{"formula": "rhombohedral AlGa₂InO₆", "sg": "R3", "xc": "HSE06@PBE", "calculated direct gap Eg,dir [eV]": 4.426}
{"formula": "tetragonal Fe₄MnB₂P", "sg": "I4/mcm", "case": "(100) biaxial strain, ε = -1.5%", "xc": "PBEsol", "c-axis length [Å]": 9.957, "ρ_calc [g/cm^3]": 7.530, "⟨dNN⟩ [Å]": 2.056, "smallest first-neighbour distance of manganese [Å]": 2.128, "largest Mn–ligand distance in the first coordination shell [Å]": 2.187, "strain component in the direction normal to (100) [%]": 1.483}
{"formula": "V2MoReSeS7", "case": "sheet", "xc": "r2SCAN", "highest spin moment of any atom [μB]": 0.678}
{"formula": "cubic PtSi", "sg": "Pm-3m", "case": "under 12 GPa", "xc": "PBEsol", "DOS near EF (about ±0.2 eV) [states/eV per atom]": 0.300, "average vF [10⁵ m/s]": 10.82, "enthalpy with the Pnma phase taken as zero [meV/atom]": 394.8}
{"formula": "monoclinic Mo₄S₃Se₂Te₃", "sg": "Pm", "case": "(001) biaxial strain, ε = +2%", "xc": "LDA", "hole effective mass mh* harmonically averaged over directions [mₑ]": 0.970}
{"formula": "monoclinic Sn₃GeO₄", "sg": "P2₁", "case": "(010) biaxial strain, ε = -2%", "xc": "rev-vdW-DF2", "lattice parameter a [Å]": 3.786, "unit-cell edge length b [Å]": 11.81, "c-axis length [Å]": 6.282, "ρ_calc [g/cm^3]": 5.825, "⟨dNN⟩ [Å]": 2.043, "smallest first-neighbour distance of germanium [Å]": 1.930}
{"formula": "monoclinic MgGeZn₂O₄", "sg": "Cm", "xc": "PBE", "remark": "doubtful", "hole effective mass mh* harmonically averaged over directions [mₑ]": 2.622}
{"formula": "Sn₂SSe₃", "case": "two-dimensional crystal", "xc": "PBEsol", "hole effective mass mh* harmonically averaged over directions [mₑ]": 0.407}
{"formula": "monoclinic ZnMgO₂", "sg": "Cm", "case": "P3m1 ordering", "xc": "SevenNet-0 (machine-learned potential)", "volume per atom [Å³ per atom]": 12}
{"formula": "SnReSe4", "sg": "P-6m2", "xc": "LDA", "volume per atom [Å³ per atom]": 21}
{"formula": "trigonal Al₆As₂PSb₃", "sg": "P31m", "xc": "PBE", "lowest zone-center optical phonon frequency (negative if imaginary) [cm⁻¹]": 59.65}
{"formula": "tetragonal MnO₂", "sg": "I4/m", "case": "ferromagnetic (001) sheets with alternating magnetization", "xc": "PBE", "highest spin moment of any atom [μB]": 2.610, "E − EFM (FM-initialized reference) [meV per Mn atom]": -72.60, "experiment": "MnO2 (rutile, P42/mnm): ordered moment 2.34 μB (for Mn, neutron scattering)"}
{"formula": "Mg2STe", "sg": "P3m1", "xc": "LDA", "volume per atom [Å³ per atom]": 27}
{"formula": "orthorhombic SnTi₃", "xc": "PET-OMat-S (machine-learned potential)", "volume per atom [Å³ per atom]": 18}
{"formula": "NdGa3", "sg": "Pm-3m", "case": "-0.8% biaxial strain in the (001) plane", "xc": "PBEsol+U", "DOS near EF (about ±0.4 eV) [states/eV per atom]": 0.390, "highest spin moment of any atom [μB]": 2.855}
{"formula": "tetragonal Zn₅S₄Se", "sg": "I-4m2", "xc": "r2SCAN", "lattice parameter a [Å]": 3.851, "c-axis length [Å]": 27.18, "ρ_calc [g/cm^3]": 4.401, "⟨dNN⟩ [Å]": 2.349, "smallest first-neighbour distance of selenium [Å]": 2.425, "largest Se–ligand distance in the first coordination shell [Å]": 2.425}